Q: What does r²SCAN+rVV10//rev-vdW-DF2 give for the (0001) face of Pd2Si [P-62m] (outer planes as cut: Pd3Si/Pd3Si2/Pd3Si/Pd3Si2 at depths of 0.0/1.7/3.5/5.2 Å) (remark: not checked against measurements)?
A: The work function Φ is 4.68 eV.
In the lab, Pd2Si (P-62m) shows a work function of 5.1 eV (approximate mid-value of reported values).

Task: estimate the r²SCAN+rVV10 result for Zn-substituted Ta(110) with 25% Zn in the first atomic layer (remark: the added element's arrangement is assumed).
Answer: work function Φ 4.52 eV

Task: estimate the optB88-vdW//rev-vdW-DF2 result for the (10-11) surface of Ti5Si3 [P63/mcm] (outer planes as cut: Ti2/Si/Ti/TiSi at depths of 0.0/0.6/0.7/1.0 Å) (remark: not checked against measurements).
Answer: work function Φ 3.81 eV
When Ti5Si3 (P63/mcm) is measured, the work function is 3.71 eV.

Q: What does r²SCAN+rVV10 give for bare Cu(100)?
A: The work function Φ is 4.66 eV.

Task: estimate the DFT-PBEsol result for Au_ML/W(110) (pseudomorphic) (remark: the added element's arrangement is assumed).
Answer: work function Φ 5.05 eV

Q: What does DFT-PBEsol give for the (6-1-50) surface of Ru [P63/mmc] (unreconstructed, terrace ending in a close pair of planes, vicinal to (10-10), lowest-energy edge termination in PBEsol, whose least coordinated atom is Ru with 7 neighbours) (remark: not checked against measurements)?
A: The work function Φ is 4.76 eV.
As measured, Ru (hcp, P63/mmc) has a work function of 4.52 eV (photoelectric).

Task: estimate the r²SCAN+rVV10//rev-vdW-DF2 result for the (111) face of Ni2Si [Pnma] (outer planes as cut: Si/Ni/Ni/Ni at depths of 0.0/0.6/0.7/0.9 Å, axes: 5.0 × 3.7 × 7.0 Å) (remark: not checked against measurements).
Answer: work function Φ 4.96 eV
Experiment gives Ni2Si (Pnma) a work function of 4.79 eV (polycrystal).

Q: What does RPBE//rev-vdW-DF2 give for the (213) face of Al3Ta [I4/mmm] (outer planes as cut: Al/Al/Al/Ta at depths of 0.0/0.4/0.7/1.1 Å, axes: 3.8 × 3.8 × 8.6 Å) (remark: not checked against measurements)?
A: The work function Φ is 4.22 eV.
Experiment gives Al3Ta (phase not stated) a work function of 3 eV (1500 K, approximate).

Task: estimate the RPBE result for Co(10-10).
Answer: work function Φ 4.54 eV

Task: estimate the rev-vdW-DF2 result for the (130) face of ZrSi2 [Cmcm] (outer planes as cut: Si/Zr/Si/Si at depths of 0.0/0.2/0.3/1.2 Å, axes: 3.7 × 14.8 × 3.7 Å) (remark: not checked against measurements).
Answer: work function Φ 4.40 eV
Measurements on ZrSi2 (Cmcm) find a work function of 3.95 eV.

Q: What does RPBE//rev-vdW-DF2 give for the (110) surface of MoSi2 [I4/mmm] (axes: 3.2 × 3.2 × 7.9 Å) (remark: not checked against measurements)?
A: The work function Φ is 4.05 eV.
Measurements on MoSi2 (I4/mmm) find a work function of 4.5 eV.

Q: What does DFT-PBEsol give for the (111) face of Pt [Fm-3m] (without surface reconstruction) (remark: not checked against measurements)?
A: The work function Φ is 5.83 eV.
Measurements on it find a work function of 5.91 eV (single crystal, (111) face, from a critical review of measurements).